Ga5N2As3 in R3m (at 3 GPa) was studied in PBE0+SOC, where its atomic volume equals 17.4 Å³/atom.
Al₂Co in Fm3̄m, #225 was studied in r2SCAN, where its atomic volume equals 14.7 Å³/atom.
Within PBEsol, VCu₃Se₃Te in R3m, #160 is found to have an atomic volume of 21.8 Å³/atom.
Ba₂SeS₂ in C2/m, #12 was studied in r2SCAN, where its atomic volume equals 31.3 Å³/atom.
Experimentally, unstrained AgAlSe2 (I-42d) has a volume of 23.83 Å³/atom (diffraction). silver aluminium diselenide in P4̄m2, #115 ((001) biaxial strain, ε = +1.2%) was studied in r2SCAN, where its atomic volume equals 24.8 Å³/atom.
RuSrTeO₆ in P312, #149 was studied in PBEsol, where its atomic volume equals 14.1 Å³/atom.
SrVO2 in R-3m was studied in PBEsol (remark: not the ground state), where its atomic volume equals 12.3 Å³/atom.
Within GAM, CdAuAgGeTe₄ in I4̄, #82 is found to have an atomic volume of 35.2 Å³/atom.